ZnGeS₃ (No. 161) by DFT (PBE) => average volume per atom 18.8 Å³ per atom
CsH2PO4 (P21/m) by MACE-MPA-0 (machine-learned potential) => average volume per atom 15.4 Å³ per atom; vs measured: volume 14.67 Å³/atom (diffraction)
LuTaO4 (Cmmm) by r2SCAN meta-GGA => average volume per atom 12.9 Å³ per atom; vs measured: LuTaO4 (P2/c): volume 11.92 Å³/atom (diffraction)
InGa3SbP3 (R3m) by GFN1-xTB (tight binding) => average volume per atom 24.4 Å³ per atom
TaNbN (No. 157) by r2SCAN meta-GGA => average volume per atom 13.4 Å³ per atom
Li₃Cl₂Br (No. 139) by DFT (PBEsol) => average volume per atom 17.6 Å³ per atom
L12 FeNi₃ by DFT (PBEsol) => average volume per atom 10.6 Å³ per atom; vs measured: volume 11.14 Å³/atom (diffraction)
InGa₃PAs₂Sb (No. 25) by DFT (PBEsol) => average volume per atom 24.7 Å³ per atom
WS₃ (No. 130) by rev-vdW-DF2 => average volume per atom 24.2 Å³ per atom
Mg3ZnS3Se (Amm2) by MACE-MPA-0+D3(BJ) (machine-learned potential) => average volume per atom 22.6 Å³ per atom
RbYS₂ (No. 166) by r2SCAN meta-GGA => average volume per atom 27.4 Å³ per atom; vs measured: volume 26.95 Å³/atom (302 K, diffraction)
tetragonal WSi₂ by PET-OMAD-S (machine-learned potential) => average volume per atom 13.4 Å³ per atom; vs measured: volume 13.48 Å³/atom (diffraction)
Pt2GeSi (Pmn21) by DFT-LDA => average volume per atom 15.2 Å³ per atom
Ti2Nb3CN4 (Immm) by DFT (PBEsol) => average volume per atom 10.1 Å³ per atom
Y₂Sc₃N₅ (No. 71) by DFT (PBE) => average volume per atom 12.9 Å³ per atom
In₂BiGaO₆ (No. 146) by SevenNet-0 (machine-learned potential) => average volume per atom 13.1 Å³ per atom
ZrTiSi₄ (No. 38) by SevenNet-l3i5 (machine-learned potential) => average volume per atom 15.5 Å³ per atom
AlB₂P₂As (No. 156) by DFT (PBEsol) => average volume per atom 14.5 Å³ per atom
AlGaO3 (R-3) by SevenNet-l3i5 (machine-learned potential) => average volume per atom 9.4 Å³ per atom
In₂GaPAs₂ (No. 8) by SevenNet-l3i5 (machine-learned potential) => average volume per atom 26.6 Å³ per atom
TaVP2 (Imm2) by PET-OMat-S (machine-learned potential) => average volume per atom 14.7 Å³ per atom
Si (No. 96) by PET-MAD-S 1.6 (machine-learned potential) => average volume per atom 18.4 Å³ per atom; vs measured: Si (Fd-3m): volume 20.02 Å³/atom (diffraction)
CrMo (Pm-3m) by WC (remark: doubtful) => average volume per atom 13.3 Å³ per atom
alpha-CsPbBr₃ by r2SCAN+D3(BJ) => average volume per atom 41.3 Å³ per atom; vs measured: volume 40.45 Å³/atom (diffraction)